With PBE+D3, we obtain for spinel CdCr2O4 [No. 227] (remark: the highest of several) a LO phonon at Γ of 630 cm⁻¹.

Calculations on CsCdAuS2 [No. 67] with r²SCAN+D3 yield a formation energy of -0.88 eV per atom.

With PBE+U, we obtain for GdMnO3 [No. 62] a formation energy of -2.89 eV per atom.

With B3LYP, we obtain for Ba5Nb4O15 [P-3m1] a calculated band gap of 4.52 eV. When Ba5Nb4O15 (P-3m1) is measured, the band gap is 3.85 eV (layered perovskite).

With PBE0, we obtain for weissbergite (TlSbS2) a formation energy of -0.38 eV per atom.

With r²SCAN+D3, we obtain for rhombohedral BiFeO3 [R3c] an elastic constant C33 of 160 GPa, an elastic constant C44 of 38.1 GPa and an elastic constant C66 of 52.0 GPa. Experiment gives it a C44 of 40 GPa (by acoustic pump-probe spectroscopy, on a single crystal).

Calculations on orthorhombic SmAlO3 with PBEsol yield a bulk modulus of 193 GPa. Measurements on it find a bulk modulus of 198 GPa (orthorhombic perovskite, Brillouin scattering).

With OFR2, we obtain for marcasite FeTe2 [No. 58] a magnetic moment of 0.00 μB per atom.

With PBE, we obtain for omeiite (OsAs2) a lattice constant a of 5.472 Å, a lattice constant b of 6.251 Å and a lattice constant c of 3.050 Å. As measured, OsAs2 (Pnnm) has a = 5.412, b = 6.19, c = 3.013 Å (on the paper's own axes).

Calculations on beta-RuP4 with LAK yield a formation energy of -0.48 eV per atom.

With RPBE, we obtain for Cd12Ge17B8O58 [No. 81] a formation energy of -1.52 eV per atom.

Calculations on TmZn [Pm-3m] with BEEF-vdW yield a lattice constant a of 3.529 Å. In experiments on TmZn (Pm-3m), a = 3.515 Å (CsCl type, X-ray powder diffraction).